Crystal & Space group & System & Functional & Result & experimental value \\
\hline
trigonal intermetallic Al2Cu (11-20) & P-3m1 & film thickness 5.7 Å & GGA-PBEsol & surface energy σ 1.24 J/m^2 & - \\
cubic tantalum & Im-3m & - & GGA-PBEsol & cell volume per atom 17.7 Å3/atom & volume 18.06 Å³/atom (diffraction) \\
orthorhombic ordered Mg0.25Zn0.75O (010) & Amm2 & film thickness 11.7 Å & AM05 & surface energy σ 2.99 J/m^2 & - \\
trigonal Nb2CN (11-20) & P3m1 & film thickness 4.9 Å & r²SCAN & workfunction 3.77 eV & - \\
scheelite-type LuVO4 & I41/a & (001) surface, 11.0 Å film & MACE-MPA-0+D3(BJ) (machine-learned potential) & surface energy σ 1.00 J/m^2 & - \\
SnSb2Te4 & - & Bi on the Sn site (BiSn) in a sheet, in-plane εxx = εyy = +1%, 1/4 substitution & GGA-PBEsol & workfunction 4.15 eV & - \\
Cd2MgSeTe2 & P3m1 & - & AM05 & electron effective mass 0.10 m_0 & - \\
tetragonal Na2BrF (110) & P4/mmm & film thickness 11.2 Å & GGA-PBE & ⟨dNN⟩ 2.536 Å; film thickness measured between the outermost atomic centers 9.006 Å; minimum distance between any two atoms 2.248 Å & - \\
tetragonal intermetallic TiTaRu2 (110) & P4/mmm & film thickness 6.5 Å & WC & workfunction 4.38 eV & - \\
ferroelectric LiNbO3 & R3c & - & GGA-PBE & formation energy per atom -2.58 eV per atom & formation enthalpy -1342 kJ/mol (rhombohedral, powder, 298 K, oxide melt solution calorimetry with thermochemical cycle) \\
zinc blende ZnO & - & neutral Zn interstitial (Zn_i), supercell size: 32 atoms & PW91 & calculated maximum gap around the Fermi energy 0.372 eV; calculated gap between the highest occupied and lowest unoccupied levels 0.000 eV & undoped ZnO (zinc blende, F-43m): band gap 3.27 eV \\
Sn3SeTe2 & C2/m & (010) surface, 13.1 Å film & LDA & VBM depth below vacuum 4.67 eV & - \\
Sn7GeSi4C4 & Cm & - & r²SCAN & density ρ 5.967 g/cm^3; ⟨dNN⟩ 2.214 Å; unit cell dimension a 10.50 Å; unit-cell parameter b 6.281 Å; unit-cell parameter c 8.978 Å; lattice parameter β (conventional cell) 90.47 degrees & - \\
tetragonal Zr4CP4 (100) & I4/mmm & film thickness 4.6 Å & GGA-PBEsol & surface energy σ 0.84 J/m^2 & - \\
tetragonal SnPbO2 (tin lead oxide) & P4/nmm & two-dimensional (2D) nanosheet, 3-layer stack & LDA & calculated band-gap energy 1.01 eV & - \\
rock salt rubidium bromide (001) & Fm-3m & film thickness 13.6 Å & GGA-PBEsol & surface energy σ 0.10 J/m^2 & - \\